Compound	Space group	Theory	Remark	Result	measured
Zn2IrRh	R-3m	DFT (r2SCAN)	-	shear modulus G 88 GPa; elastic modulus 233 GPa	-
thulium hydroxide	Pc	hybrid DFT (HSE06)	4f levels left out	computed bandgap 6.53 eV	-
Ga2MnF8	P-1	r2SCAN+rVV10	the magnetic order is undecided	net magnetic moment μ 0.00 μB per atom	-
indium selenoiodide	P63mc	r2SCAN+rVV10	-	cell volume per atom 34.1 A^3/atom	InSeI (I41/a): volume = 36.45 Å³/atom (diffraction)
Mo2W2Na3O13	I4/mmm	DFT (r2SCAN)	-	cell volume per atom 12.3 A^3/atom	-
NH2Cl3	P21/m	r2SCAN+D4	-	cell volume per atom 17.5 A^3/atom	-
Ba2FeMoO6	R-3m	DFT (r2SCAN)	-	computed bandgap 0.00 eV	-
InCuRb2Cl6	P-3m1	r2SCAN+rVV10	-	cell volume per atom 25.9 A^3/atom	-
InFeF6	Imma	r2SCAN+U	-	maximum atomic magnetic moment μ_max 4.10 Bohr magnetons; saturation magnetization 0.00 T; FM stabilisation energy against the most favourable competing order -47 meV per magnetic atom	-
BaNi2Ga2	I4/mmm	DFT (r2SCAN)	-	crystal density 6.44 g/cc; crystal binding energy relative to isolated atoms 3.76 eV/atom; electronic DOS g(E_F) 0.62 per eV per atom	-
ScRuZn2	Fm-3m	DFT (r2SCAN)	-	crystal density 7.61 g/cc; crystal binding energy relative to isolated atoms 3.59 eV/atom; electronic DOS g(E_F) 1.04 per eV per atom	-
Cu2SrAs2	I4/mmm	DFT (r2SCAN)	-	net magnetic moment μ 0.00 μB per atom	-
AuCsO2	Cmcm	HSE06+D3	-	net magnetic moment μ 0.00 μB per atom	-
PbLa3	Pm-3m	DFT (r2SCAN)	-	crystal density 7.88 g/cc; ΔE vs. competing phases 9 meV/atom; crystal binding energy relative to isolated atoms 4.14 eV/atom; electronic DOS g(E_F) 1.10 per eV per atom	-
Zn3SeO6	R3	DFT (r2SCAN)	-	computed bandgap 1.48 eV	-
Cs3FeO5	I4/mcm	r2SCAN+U	-	cell volume per atom 22.1 A^3/atom	-